Computed values

| compound | symmetry | system | method | remark | result | experiment |
|---|---|---|---|---|---|---|
| kesterite ZnCu2GeS4 | I-4 | - | B3LYP | - | lattice constant a 5.446 Å; lattice constant c 10.713 Å | a = 5.342, c = 10.51 Å (X-ray diffraction) |
| HgBaSe2 | Pmc2_1 | - | vdW-DF3-opt2 | - | calculated least direct gap 0.87 eV | band gap = 1.56 eV (optical diffuse reflectance spectroscopy) |
| AlTa4C3 | P6_3/mmc | - | SCAN | - | elastic constant C33 434 GPa; elastic constant C44 146 GPa; elastic constant C66 170 GPa | - |
| spinel Cr2ZnO4 | - | - | rev-vdW-DF2 | without LO-TO splitting | top optical phonon 657 cm-1 | highest zone-centre phonon = 684 cm⁻¹ (cubic normal spinel, powder, 300 K, Raman) |
| CrCs2O4 | Pnma | - | BEEF-vdW | - | volume 23.4 Å³/atom | volume = 20.71 Å³/atom (diffraction) |
| rhombohedral B4C | R-3m | - | r2SCAN0 | - | static permittivity 8.0 | static permittivity = 10 (rhombohedral) |
| FeO | Fm-3m | - | RPBE | - | energy of formation -0.78 eV/atom | formation enthalpy = -271.9 kJ/mol (298 K) |
| delta-AuSn | P63/mmc | - | DFT (r2SCAN) | - | lattice constant a 4.355 Å; lattice constant c 5.602 Å | a = 4.322, c = 5.523 Å (NiAs type, 298 K) |
| TiFe | Pm-3m | - | revPBE+D3 | - | volume 12.2 Å³/atom | volume = 13.18 Å³/atom (diffraction) |
| double perovskite AgTlCs2Br6 | - | - | DFT (r2SCAN) | - | lattice constant a 11.158 Å | a = 11.08 Å |
| ferroelectric TaLiO3 | R3c | r2SCAN-optimized structure | an optimally tuned hybrid with spin-orbit coupling | - | calculated band gap 5.94 eV | band gap = 4.7 eV |
| VTl3S4 | I-43m | geometry from r2SCAN plus rVV10 nonlocal correlation | r2SCANh | - | calculated least direct gap 2.70 eV | optical gap = 1.8 eV (optical transmittance edge) |
| Th2Se5 | Pbcn | - | B3LYP | - | energy of formation -1.71 eV/atom | - |
| antifluorite K2O | Fm-3m | - | r2SCAN0 | - | volume 21.1 Å³/atom | volume = 22.22 Å³/atom (diffraction) |
| cubic SnNb3 | - | - | AM05 | - | isotropic shear modulus 38.7 GPa; isotropic Young's modulus 108 GPa; isotropic Poisson's ratio 0.399; elastic constant C11 235 GPa; elastic constant C12 151 GPa; elastic constant C13 151 GPa | Young's modulus = 130 GPa (A15, polycrystal, 300 K, reacted layer, about 1-2 at.% Cu, slightly Sn-poor, vibrating reed), C11 = 253.8 GPa (single crystal, 300 K, 24.5 at.% Sn, ultrasonic), C12 = 112.4 GPa (A15, single crystal) |
| CoP2 | P2_1/c | r2SCAN-optimized structure | B3LYP | - | calculated least direct gap 1.21 eV | band gap = 0.34 eV (powder, temperature dependence of resistivity) |